rock-salt CaO (Fm-3m), at 6 GPa; PBE+D3 (remark: doubtful; without LO-TO splitting); top zone-centre optical mode 295 cm⁻¹; vs observed: CaO (Fm-3m) at ambient pressure: highest zone-centre phonon = 295 cm⁻¹ (infrared dielectric response)
TiAgPt₂ (#123); PET-OMat-S (machine-learned potential) (remark: without LO-TO splitting); top zone-centre optical mode 188 cm⁻¹
silver antimony selenide (AgSbSe₂) (#156), at 6 GPa; DFT (r2SCAN); volume per atom 26.7 Å³ per atom
beta-silver bismuth selenide; revTPSS; theoretical band-gap energy 0.24 eV; vs observed: AgBiSe2 (P-3m1): band gap = 0.6 eV (at an unstated temperature)
gallium selenide (GaSe), nanosheet, -0.8% in-plane biaxial strain; PET-MAD-S 1.6 (machine-learned potential); lowest zone-center optical phonon frequency (negative if imaginary) 53.64 cm⁻¹
CrO3 (Ama2), -3.6% biaxial strain in the (001) plane; PBE+D3(BJ); hole effective mass (harmonic mean over directions) 2.511 m_e; strain energy 8.538 meV atom⁻¹; mean in-plane stress σ∥ (positive = tensile) -2.482 GPa
CsScF₄ (#119), constrained to the CsGaF₄ lattice; DFT (PBEsol) (remark: doubtful); theoretical Eg (direct) 6.795 eV
Sr2HfNbO6 (I4/m), -0.75% biaxial strain in the (100) plane; DFT (PBEsol); theoretical band-gap energy 0.00 eV
ordered Sn₀.₅Ge₀.₅ (#186), [0001] axis strained uniaxially by +2.4%; DFT (LDA); volume per atom 27.7 Å³ per atom
IrCoCuAl (#216); WC; DOS within ~0.2 eV of EF 1.011 states/eV per atom; mean magnitude of the group velocity on the Fermi surface 2.711 10⁵ m/s; spin polarisation in the vicinity of the Fermi level -65.52 %; max. atomic spin moment ms 0.958 μ_B
wurtzite GaAs (P63mc); GFN1-xTB (tight binding); volume per atom 24.1 Å³ per atom; vs observed: GaAs (F-43m): volume = 22.59 Å³/atom (diffraction)
tetragonal strontium hafnate; DFT (PBE) (remark: doubtful); hole effective mass (harmonic mean over directions) 2.198 m_e
Fe₂ZrSi₂ (#139), biaxially strained by -2.4% in the (001) plane; DFT (PBE); DOS within ~0.2 eV of EF 0.969 states/eV per atom; strain energy 13.19 meV atom⁻¹; mean in-plane stress σ∥ (positive = tensile) -6.308 GPa
Ga₅AlAs₆ (#21); PET-OMat-S (machine-learned potential); lowest zone-center optical phonon frequency (negative if imaginary) 70.60 cm⁻¹
wurtzite ZnS (P63mc), -1.5% biaxial strain in the (0001) plane; DFT (PBE); strain perpendicular to the (0001) plane 0.878 %
Mn₂AsPS₆, nanosheet; DFT (PBEsol); max. atomic spin moment ms 1.931 μ_B